(110)-oriented rock-salt yttrium mononitride surface (Fm-3m), t_film = 6.9 Å
functional: DFT (r2SCAN)
electron affinity: 1.68 eV

ordered Sn0.5Ge0.5Se (Pmc2_1), nanosheet, 1 ML
functional: rSCAN
remark: doubtful
electron affinity: 3.74 eV

InGa5Se4S2 (Cm), nanosheet, 1 ML
functional: DFT (LDA)
remark: doubtful
electron affinity: 4.14 eV

ordered GeSe0.5Te0.5 (P2_1/m), nanosheet, 1 ML
functional: rev-vdW-DF2
electron affinity: 3.85 eV

(11-20)-oriented ordered HgSe0.5Te0.5 surface (P3m1), t_film = 8.9 Å
functional: hybrid DFT (HSE06)
electron affinity: 4.22 eV

NaAlAsI (Fmmm), (110) surface, 11.7 Å film
functional: DFT-PBE
electron affinity: 3.65 eV

germanium carbide (GeC) (P6_3/mmc), nanosheet, 1 ML
functional: hybrid DFT (HSE06)
electron affinity: 2.39 eV

(100)-oriented α-PbO2-type stannic oxide surface (Pbcn), t_film = 4.8 Å
functional: hybrid DFT (HSE06)
electron affinity: 6.38 eV
measured: SnO2 (P42/mnm): electron affinity 4.8 eV

AgCl (P63mc), (10-10) surface, 3.6 Å film
functional: rSCAN
electron affinity: 3.55 eV
measured: AgCl (Fm-3m): electron affinity 3 eV

(110)-oriented B1 barium telluride surface, t_film = 19.7 Å
functional: DFT-PBEsol
electron affinity: 2.79 eV
measured: BaTe (cubic, Fm-3m): electron affinity 1.43 eV (298 K)

(11-20)-oriented ordered In0.5Ga0.5Sb surface (P3m1), t_film = 6.8 Å
functional: PBEsol+D3
electron affinity: 4.29 eV

(11-20)-oriented hexagonal-diamond germanium surface, 8.1 Å film with H-terminated surfaces
functional: DFT-PBEsol
electron affinity: 3.37 eV

(11-20)-oriented K2Ge2CS surface (P3m1), t_film = 7.0 Å
functional: PBEsol+D3(BJ)
electron affinity: 1.27 eV

ordered Sb2Se1.5Te1.5 (Pm), nanosheet, 3-layer slab
functional: PBE+D3(BJ)
remark: doubtful
electron affinity: 4.95 eV

beta-Ga2O3 (C2/m), (100) surface, 6.0 Å film
functional: DFT-PBE
electron affinity: 4.82 eV
measured: electron affinity 4 eV (single crystal, (100) face, photoemission spectroscopy)

(11-20)-oriented PbCdSSe surface (R3m), t_film = 4.1 Å
functional: optB86b-vdW
electron affinity: 3.43 eV

monoclinic HfO2 (P21/c), (001) surface, 10.3 Å film
functional: DFT-PBEsol
electron affinity: 3.37 eV
measured: HfO2 (phase not stated): electron affinity 2.7 eV

(0001)-oriented β-germanium(IV) nitride surface (P6_3/m), t_film = 7.7 Å
functional: DFT (r2SCAN)
electron affinity: 4.97 eV

zinc-blende ZnS (F-43m), (110) surface, 5.7 Å film
functional: DFT-PBEsol
electron affinity: 3.69 eV
measured: electron affinity 3.8 eV ((110) face, photoemission ionisation energy minus band gap)

(101)-oriented rutile germanium oxide surface (P4_2/mnm), t_film = 7.2 Å
functional: HSE06@PBE
electron affinity: 5.97 eV

(010)-oriented ordered Ga0.75Al0.25N surface (Cm), t_film = 7.9 Å
functional: DFT (LDA)
electron affinity: 4.16 eV

BiSbTe3 (R3m), nanosheet, 1 ML
functional: DFT (LDA)
electron affinity: 4.57 eV

(010)-oriented Ga2InP2As surface (Imm2), t_film = 12.0 Å
functional: DFT (r2SCAN)
electron affinity: 4.35 eV

KCaCO3F (P-6m2), (11-20) surface, 10.3 Å film
functional: DFT (r2SCAN)
electron affinity: 1.29 eV

ordered Hf0.5Ti0.5S2 (P2/m), nanosheet, 1 ML
functional: hybrid DFT (HSE06)
electron affinity: 5.39 eV

ordered Mg0.5Zn0.5O, (010)-cut slab, ~11 Å thick ({10-10} of the parent hexagonal lattice), outermost Mg replaced by Sn
functional: DFT-PBEsol
electron affinity: 3.42 eV

SnGe3 (R3m), (11-20) surface, 6.4 Å film, hydrogen-capped
functional: DFT (LDA)
electron affinity: 3.66 eV

ordered WS1.5Se0.5 (C2/m), nanosheet, 2-layer slab
functional: PBE0@PBE
electron affinity: 3.53 eV

(100)-oriented PbCdS2 surface (Pmn2_1), t_film = 3.9 Å
functional: DFT (LDA)
electron affinity: 4.20 eV

(110)-oriented zinc-blende Si0.5Ge0.5 surface, 7.9 Å film with H-terminated surfaces
functional: DFT (r2SCAN)
electron affinity: 3.22 eV

tetragonal SrHfO3 (I4/mcm), (100) surface, 8.6 Å film
functional: DFT-PBE
electron affinity: 2.29 eV

(11-20)-oriented ordered ZnS0.5Se0.5 surface (P3m1), t_film = 3.9 Å
functional: DFT (LDA)
electron affinity: 3.18 eV